Calculated properties

We ran r²SCAN on Sr8PdPtAu2 [P2/m] and found that its principal component of the electric field gradient at the platinum site is -2.51 ×10²¹ V/m² and its Pt quadrupolar asymmetry parameter ηQ is 0.86.

Experimentally, LaCuOSe (P4/nmm) has a band gap of 2.8 eV (powder, diffuse reflectance absorption edge). When lanthanum copper oxyselenide (LaCuOSe) [P4/nmm] is calculated with GW (G0W0 from r2SCAN), the calculated band-gap energy is 2.82 eV.

When interstitial O in CaIn2O4 [Fd-3m] is calculated with r2SCAN with HSE06 band edges, the (+2/+1) level relative to the valence band maximum is 0.20 eV.

When Ti6Mn5Co [Immm] is calculated with r2SCAN + spin-orbit coupling, the anisotropy energy E_ani is 0.0026 meV per magnetic atom and the anisotropy field is 0.14 T.